Calculated properties

compound, space group, system, method, remark, result, measured
Ca2PdPtH8, C2/m, -, HSE12+SOC, -, theoretical smallest direct gap 2.908 eV, -
Ba2Cu2STeSe, Cm, -, PET-MAD-S 1.6 (machine-learned potential), -, cell volume per atom 26 Å³/atom, -
Ni2In2Sb, P-3m1, -, PBEsol, -, electronic density of states near the Fermi level (within about 0.2 eV) 0.555 states/eV per atom; Hill shear modulus 27.08 GPa; aggregate Young's modulus Y (VRH) 74.74 GPa; C11 133.2 GPa; C12 95.01 GPa; C13 79.55 GPa, -
orthorhombic silicon(IV) sulfide, Ibam, uniaxially strained by -3% along [100], optPBE-vdW, without LO-TO splitting, highest Γ-point phonon frequency 595 cm⁻¹, "unstrained SiS2 (bulk chain structure of edge-sharing tetrahedra, Ibam): highest zone-centre phonon = 630 cm⁻¹ (Raman)"
IrPt, I41/amd, -, r²SCAN, -, electrical resistivity at 300 K 8 μΩ cm, -
FrCs3Br4Cl4, Amm2, -, PBEsol, -, isotropic aggregate V_S 1.115 km s⁻¹; elastic Debye temperature θ_D 107.9 K, -
MgTlSb, P4/nmm, -, r²SCAN, without LO-TO splitting, highest Γ-point phonon frequency 231 cm⁻¹, -
Rb2PdF3Cl, Amm2, -, HSE06, -, distance from rubidium to the furthest atom in its first coordination sphere 2.990 angstrom, -
ordered InAs0.4Sb0.6, Imm2, "(001) biaxial strain, ε = -4.5%", BEEF-vdW, without LO-TO splitting, highest Γ-point phonon frequency 205 cm⁻¹, -
Ba2SrSO6, Fm-3m, -, HSE06, -, heat of formation -2.2 eV atom⁻¹, -
AsP3Te6, Cm, -, r²SCAN+D3(BJ), -, density ρ 5.591 g/cc; average nearest-neighbor distance 2.603 angstrom; a-axis lattice constant 14.52 angstrom; cell parameter along the b axis 3.899 angstrom; c-axis length 9.809 angstrom; conventional-cell β 92.93 degrees, -
CsIrSe2, P-3m1, -, PBEsol, -, average electron effective mass 0.39 mₑ, -